Simulation summary

| Crystal | Space group | Method | Result | experiment |
|---|---|---|---|---|
| PrAgSn | P6$_{3}$mc | r²SCAN | reflectance at a wavelength of 450 nm 45 %; reflectance at a wavelength of 550 nm 53 %; reflectance at a wavelength of 633 nm 56 %; reflectance at a wavelength of 650 nm 57 % | - |
| SrCaCr(PO$_{4}$)$_{2}$ | P$\bar{1}$ | r2SCAN+U | shear modulus of elasticity 31.8 GPa; Young's modulus E 84.0 GPa; ν 0.32; ρ 3.73 g/cm³; bulk modulus under hydrostatic loading 72.7 GPa; A$_{U}$ 2.7 | - |
| Na$_{2}$AgCuF$_{8}$ | P$\bar{1}$ | r2SCAN shifted to the HSE06 gap | zero-frequency electronic refractive index 1.60; electronic dielectric constant 2.57; index of refraction at 589 nm 1.64; Δn (long-wavelength limit) 0.338; 589 nm birefringence 0.380; Abbe's number 21 | - |
| Zr$_{3}$Al$_{3}$Si$_{2}$ | P$\bar{6}$2m | r²SCAN | mean atomic volume 17.8 Å^3/atom | - |
| Sc$_{4}$GeTe$_{2}$Se | P2/m | r²SCAN | interband imaginary permittivity ε″ at 0.5 eV 13; interband imaginary permittivity ε″ at 0.75 eV 5.0; interband imaginary permittivity ε″ at 1 eV 7.3; interband imaginary permittivity ε″ at 1.25 eV 10; interband imaginary permittivity ε″ at 1.5 eV 10; interband imaginary permittivity ε″ at 2 eV 11 | - |
| C$_{18}$H$_{48}$GeSi$_{3}$Sn | R3 | HSE | calculated smallest direct gap 5.58 eV; calculated energy gap including spin-orbit interaction 5.44 eV; calculated smallest same-k valence-to-conduction gap with SOC 5.52 eV | - |
| C$_{3}$H$_{10}$NO$_{5}$P | P2$_{1}$/c | r2SCAN+rVV10 | mean atomic volume 9.1 Å^3/atom | volume = 9.46 Å³/atom (293 K, diffraction) |
| CdZnS$_{2}$ | R3m | r²SCAN | conduction-band effective mass parallel to the ab plane 0.19 m_e; electron effective mass along c 0.18 m_e | - |
| ScCm(BO$_{3}$)$_{2}$ | R$\bar{3}$ | r2SCAN shifted to the HSE06 gap | real part of the refractive index at 589 nm with the electric field perpendicular to c 1.87; n (E ∥ c, λ = 589 nm) 1.81 | - |
| CoAs$_{2}$Te$_{2}$O$_{10}$ | P$\bar{1}$ | r2SCAN+U | energy separation to the next valence band of the same spin 0.00 eV | - |
| TbErCu$_{2}$O$_{4}$ | P$\bar{3}$m1 | r²SCAN | conduction-band effective mass parallel to the ab plane 0.79 m_e; electron effective mass along c 0.77 m_e | - |
| CdTiGeO5 | C2/c | r²SCAN | n(Cd 4d) per atom summed over filled states 10; band center ε_4d − E$_{VBM}$ of occupied Cd states -6.31 eV; n(Ti 3d) per atom summed over filled states 1.9; band center ε_3d − E$_{VBM}$ of occupied Ti states -3.03 eV; n(Ge 4s) per atom summed over filled states 0.5; band center ε_4s − E$_{VBM}$ of occupied Ge states -6.89 eV | - |
| Sr$_{2}$Pt$_{4}$In$_{3}$Sb | P$\bar{4}$m2 | r²SCAN | optical absorption per unit volume of a small spherical particle in water between 400 and 700 nm 28 μm²/μm³; optical absorption per unit volume of a small spherical particle in water between 700 and 1350 nm 4.2 μm²/μm³ | - |
| NbNiPt$_{14}$ | P4/mmm | r²SCAN | EFG tensor eigenvalue V$_{zz}$ for Nb -1.75 ×10²¹ V/m²; EFG asymmetry (Nb) 0.00; magnitude of the Nb quadrupole coupling constant 13.5 MHz; highest ν$_{NQR}$(Nb) 2.25 MHz; EFG tensor eigenvalue V$_{zz}$ for Ni 8.52 ×10²¹ V/m²; EFG asymmetry (Ni) 0.00 | - |
| CaSnBi | Cmcm | r2SCAN+rVV10 | n(Bi 6p) per atom summed over filled states 3.9; mean energy of the filled bismuth 6p states measured from the Fermi level -2.46 eV | - |
| MgCd$_{2}$S$_{3}$ | Imm2 | r²SCAN | bulk modulus B$_{0}$ 60 GPa | - |